Computed values

| compound | symmetry | system | functional | theoretical bandgap energy [eV] | expt. |
|---|---|---|---|---|---|
| Ti3Ta5C4 | P3m1 | -1.5% uniaxial strain along [0001] | PW91 | 0.0 | - |
| SiO2 | C2221 | -1% biaxial strain in the (001) plane | HSE06@PBE | 7.6 | unstrained SiO2 (phase not stated): band gap 9.0 eV (indirect) |
| MgCd2Zn3O6 | Cm | +3% uniaxial strain along [001], other dimensions held | r²SCAN | 0.9 | - |
| LuOCl | P4/nmm | - | PBEsol0 | 7.3 | - |
| Pb2CdSeTe2 | P3m1 | at 3 GPa | HSE | 0.4 | - |
| CuSiSb2 | P4/mmm | - | rev-vdW-DF2 | 0.0 | - |
| Mg3ZnO4 | Pm-3m | +3.6% shear strain between [001] and [110] | DFT-LDA | 2.1 | - |
| cubic BaZrO3 | Pm-3m | at 6 GPa | RPBE | 3.3 | BaZrO3 (perovskite, Pm-3m) at ambient pressure: band gap 5.0 eV (powder, optical spectroscopy) |